## Zr4N3 [Cmmm], under biaxial strain of -2.4% in the (001) plane
GGA-PBEsol results
average DOS within approximately ±0.2 eV of the Fermi level: 0.362 states/eV per atom
E(ε) − E(0): 21.34 meV atom⁻¹
half-trace of the in-plane stress tensor (compression negative): -10.83 GPa

## Pt5Ag [P-62m]
HSE06 hybrid DFT results
formation energy from the elements: 0.09 eV per atom

## Co2NiGe [P4/mmm]
HSEsol results
calculated energy gap: 0.00 eV

## Pb3GeSe4 [R-3m]
HSE06 hybrid DFT results
ρ: 7.643 g/cm^3
average distance from each atom to its closest neighbor: 2.994 Å
unit-cell edge length a: 4.255 Å
unit-cell parameter c: 42.00 Å
average nearest-neighbor distance at the 6-coordinate Ge site: 2.880 Å

## famatinite-type Cu3SbSe4, +1% [001] uniaxial strain
optB88-vdW results
average DOS within approximately ±0.2 eV of the Fermi level: 0.311 states/eV per atom

## Co2CuSi2 [R3m]
HISS results
calculated energy gap: 0.00 eV

## AlNi5Se2 [I4/mmm], under biaxial strain of +2.25% in the (001) plane
rev-vdW-DF2 results
volume: 14.8 Å³ per atom

## SnRb2Br2I2 [I4/mmm], lattice parameters set to Rb2GeBr2I2 values
r2SCAN meta-GGA results
average distance from each atom to its closest neighbor: 3.098 Å
average nearest-neighbor distance at the 6-coordinate Sn site: 2.882 Å

## Zr2In2Se3S3 [Pm]
HSE06 hybrid DFT results
average DOS within approximately ±0.2 eV of the Fermi level: 0.394 states/eV per atom

## C6H3F3 [C2/c]
r²SCAN+D3(BJ) results
formation energy from the elements: -0.53 eV per atom

## Ti3YN4 [P6_3/mmc]
MACE-MPA-0 (machine-learned potential) results
volume: 10.6 Å³ per atom

## PdS2O5 [C2/c], -1.2% biaxial strain in the (010) plane
PBEsol+DMFT results
largest screened d-shell local moment in the paramagnetic phase: 0.014 μ_B
largest instantaneous d-shell magnetic moment: 0.795 μ_B

## Tb2Ba3O5Cl2 [I4/mmm], under biaxial strain of +2.4% in the (110) plane
GGA-PBEsol results
largest local magnetic moment (spin contribution): 5.767 μ_B
E(ε) − E(0): 9.160 meV atom⁻¹
half-trace of the in-plane stress tensor (compression negative): 2.872 GPa

## InAlGa6SrBa [Imm2], under biaxial strain of -1% in the (010) plane
r2SCAN meta-GGA results
maximum first-shell In–neighbour separation r_max: 2.788 Å
strain component in the direction normal to (010): 1.029 %

## Mn2Mo [C2/m]
SevenNet-l3i5 (machine-learned potential) results
volume: 12.6 Å³ per atom

## Cd3In4 [R-3m], 4.5 GPa
r2SCAN meta-GGA results
volume: 23.0 Å³ per atom

## RhTa [P4/mmm]
PBEsol+SOC results
average DOS within approximately ±0.2 eV of the Fermi level: 0.734 states/eV per atom

## Ca2Ag3Ga [R-3m]
r2SCAN meta-GGA results
ρ: 6.122 g/cm^3
average distance from each atom to its closest neighbor: 2.961 Å
unit-cell edge length a: 5.712 Å
unit-cell parameter c: 13.64 Å
average nearest-neighbor distance at the 12-coordinate Ag site: 3.077 Å

## Rb2InBiBr6 [Fm-3m]
PET-OMat-S (machine-learned potential) results
remark: without LO-TO splitting
highest phonon wavenumber at q = 0 (without LO–TO splitting): 153 1/cm

## MnRbAs [P4/nmm]
DFT-LDA results
remark: doubtful: this method may have relaxed the cell to another structure than the given one
average DOS within approximately ±0.2 eV of the Fermi level: 0.539 states/eV per atom
largest local magnetic moment (spin contribution): 2.528 μ_B
MCA energy (positive for easy-axis anisotropy): 0.126 meV atom⁻¹
MCA energy density (+ easy axis, − easy plane): 0.723 MJ/m³
orbital part of the moment on the most strongly magnetic element: 0.022 μ_B
measured: ordered moment 4.05 μB (powder, for Mn, 10.6 K, neutron diffraction)

## Pb3MoS6Se2 [C2/m]
PET-MAD-S 1.6 (machine-learned potential) results
lowest optical-branch frequency at the BZ center (negative for an imaginary mode): -34.01 1/cm

## Pb2Ba2Sb2O [I4/mmm]
SevenNet-l3i5 (machine-learned potential) results
lowest optical-branch frequency at the BZ center (negative for an imaginary mode): -33.13 1/cm

## Pd2Co7Y3 [R-3m]
BEEF-vdW results
calculated energy gap: 0.00 eV

## RhCo [Pnma], lattice parameters set to CoNi values
PBEsol+DMFT results
largest screened d-shell local moment in the paramagnetic phase: 0.471 μ_B
largest instantaneous d-shell magnetic moment: 1.543 μ_B
effective mass enhancement: 1.570

## W2P3 [C2/m]
mBEEF results
average DOS within approximately ±0.2 eV of the Fermi level: 0.313 states/eV per atom

## Zn3Se2Te [I-4m2], +2% [100] uniaxial strain
HSE06 hybrid DFT results
unit-cell parameter c: 17.28 Å
ρ: 5.293 g/cm^3
average distance from each atom to its closest neighbor: 2.515 Å
shortest Se nearest-neighbour distance: 2.488 Å
maximum first-shell Se–neighbour separation r_max: 2.508 Å
average lateral strain: -0.600 %

## 9R-BaRuO3 [R-3m]
GGA-PBEsol results
volume: 13.4 Å³ per atom
measured: volume 13.78 Å³/atom (diffraction)

## CuGaTeS [Cc], +2% biaxial strain in the (001) plane, other dimensions held
r2SCAN meta-GGA results
remark: doubtful: two programs disagree under PBEsol
E(ε) − E(0): 7.594 meV atom⁻¹

## CdV2O6 [P-31m]
CHGNet 0.3.0 (machine-learned potential) results
lowest optical-branch frequency at the BZ center (negative for an imaginary mode): -185.8 1/cm

## Chevrel-phase Mo3Te4, under biaxial strain of -0.8% in the (11-20) plane
HSE06 hybrid DFT results
volume: 25.6 Å³ per atom
measured: unstrained Mo3Te4 (R-3): volume 24.94 Å³/atom (293 K, diffraction)

## BiSnAu [F-43m]
r2SCAN meta-GGA results
remark: doubtful: it includes the strain energy of another functional's geometry
energy difference ΔE with respect to the I4mm phase: -88.22 meV atom⁻¹

## CuGa4AlTe8 [P-42m], -3% uniaxial strain along [001]
r2SCAN meta-GGA results
calculated min. direct gap: 0.555 eV